Au4InBi intermetallic (R3, no. 146), ε_[0001] = -1.5%, uniaxial by PET-MAD-S 1.6 (machine-learned potential) => volume 21 Å³ per atom
B2NP (R3m, no. 160), (0001) in-plane biaxial strain of +2% by PET-MAD-S 1.6 (machine-learned potential) => volume 9 Å³ per atom
ordered MoS0.5Se1.5, 2D sheet, in-plane strain: +1.5%, biaxial by GFN1-xTB (tight binding) => mean electron mass 0.57 electron masses
antifluorite Rb2Te by r2SCAN+D3(BJ) => bulk modulus 13 GPa
InGaScAlO6 (Cm, no. 8), (001) in-plane biaxial strain of -1.5% by DFT (PBE) (remark: doubtful) => hole mass (harmonic mean over directions) 4.211 m_e
rock salt CrN by DFT-LDA (remark: not the ground state) => density of states within about 0.2 eV of the Fermi level 0.842 states/eV per atom, mean Fermi velocity 3.465 10⁵ m/s, spin polarisation near the Fermi level 15.43 %, shear modulus (Hill average) 117.2 GPa, Young's modulus (Hill average) 315.6 GPa, elastic constant C11 653.0 GPa [experiment: Young's modulus = 400 GPa (298 K); CrN (Fm-3m): C11 = 540 GPa (film, X-ray diffraction strain analysis of a polycrystalline coating)]
Hf3Si3N8 (P-6, no. 174) by MACE-MPA-0 (machine-learned potential) => lowest optical phonon at the zone centre (negative if imaginary) -151.1 cm⁻¹
InGaAlP3 (indium gallium aluminum phosphide) (P3m1, no. 156), P3m1 chemical order, 0% hetero-pairs by MACE-MPA-0 (machine-learned potential) => energy relative to the P3m1 order with 33% unlike pairs 1.270 meV/atom
L12 HfRh3, (001) in-plane biaxial strain of -3.6% by r2SCAN meta-GGA => volume 14 Å³ per atom [experiment: unstrained HfRh3 (Pm-3m): volume = 14.96 Å³/atom (diffraction)]
Li2PbSi (lithium lead silicide) (P6_3/mmc, no. 194) by revPBE => lowest optical phonon at the zone centre (negative if imaginary) -81.55 cm⁻¹
ordered Hf0.5Ti0.5NbO4 (Pm, no. 6) by DFT-LDA => calculated band gap 0.0 eV
SnSi2Ge3 (I-4m2, no. 119), (001) in-plane biaxial strain of +3% by GFN1-xTB (tight binding) (remark: without LO-TO splitting) => top optical phonon 319 cm⁻¹
NaH2AlCO5 (Imma), -1% uniaxial strain along [001] by PET-OMat-S (machine-learned potential) => volume 10 Å³ per atom [experiment: unstrained NaH2AlCO5 (Imma): volume = 9.84 Å³/atom (diffraction)]
PtPdSe4 (platinum palladium selenide) (P2_1/c, no. 14) by rev-vdW-DF2 (remark: doubtful: the gap is so narrow that the bands may be crossed or inverted) => calculated band gap 0.1 eV
Hf2SeTe3 (P3m1), on the lattice of Mo2SeTe3 by optB88-vdW => density of states within about 0.2 eV of the Fermi level 0.785 states/eV per atom
Cu2GaAlO4 (Pnnm), -3% biaxial strain in the (001) plane by DFT (PBEsol) => longest distance from Ga to its first shell of neighbours 1.968 Å, strain normal to the (001) plane 2.386 %
WAsBr, 2D sheet, in-plane strain: -1%, biaxial by PW91 => density of states within about 0.2 eV of the Fermi level 0.214 states/eV per atom
W3MoSe12 (P4) by PBE+D3(BJ) (remark: doubtful: the gap is so narrow that the bands may be inverted) => mean electron mass 0.32 electron masses
ordered Ga0.625Al0.375Se (P3m1, no. 156), (0001) in-plane biaxial strain of +1% by PBE+D3(BJ) => mean electron mass 0.48 electron masses
ScInAlN3 (scandium indium aluminum nitride) (P3m1, no. 156) by WC => calculated smallest direct gap 2.192 eV
langasite-type Ba3Ga3Si2TaO14 by DFT (PBEsol) => calculated smallest direct gap 3.986 eV
L10 NiCu (P4/mmm), +4.5% biaxial strain in the (100) plane by EAM (force field) => energy relative to the unstrained cell 40.88 meV/atom, mean in-plane stress, positive in tension 12.00 GPa
ScAlAs2 (scandium aluminum arsenide) (P3m1, no. 156) by DFT-LDA => calculated band gap 1.5 eV
ordered MoS1.5Te0.5, 2D sheet, in-plane strain: -3%, biaxial by HSE06@PBE => calculated smallest direct gap 1.979 eV
Sc4In2GaAlN8 (Cm), +1.5% uniaxial strain along [010] by DFT (PBEsol) => lattice constant a 20.36 Å, lattice constant b 3.201 Å, lattice constant c 5.454 Å, density 5.796 g/cm³, mean distance to the nearest neighbour 2.163 Å, shortest distance from N to its first shell of neighbours 2.077 Å
Mo3Ir intermetallic (Pm-3n, no. 223), (110) in-plane biaxial strain of -0.75% by DFT (PBEsol) => volume 15 Å³ per atom
3R-MoS2 (R3m), -1.5% biaxial strain in the (0001) plane by SevenNet-l3i5+D3(BJ) (machine-learned potential) (remark: without LO-TO splitting) => top optical phonon 463 cm⁻¹ [experiment: unstrained MoS2 (P63/mmc): highest zone-centre phonon = 470 cm⁻¹ (300 K, infrared reflectivity)]
monoclinic HfO2 (P21/c), +1% biaxial strain in the (010) plane, other dimensions held by DFT (PBEsol) => calculated smallest direct gap 4.121 eV [experiment: unstrained HfO2 (monoclinic, P21/c): smallest direct gap = 5.61 eV (powder, 300 K, diffuse reflectance)]
Fe9Ni3O16 (iron nickel oxide) (Pmm2, no. 25) by PBE+U => largest spin moment on one atom 4.290 μB
GaAs (gallium arsenide), shear strain of +3% between the [110] and [001] directions by PBE+D3 (remark: without LO-TO splitting) => top optical phonon 267 cm⁻¹ [experiment: unstrained GaAs (F-43m): highest zone-centre phonon = 267.5 cm⁻¹ (zone-centre TO phonon)]
GaN (gallium nitride), +2% [1-100] uniaxial strain, lateral dimensions fixed by DFT (PBEsol) => mean distance to the nearest neighbour 1.957 Å, shortest distance from Ga to its first shell of neighbours 1.957 Å, longest distance from Ga to its first shell of neighbours 1.965 Å
GeBiGaS4 (I-4m2, no. 119) by DFT (PBE) => volume 22 Å³ per atom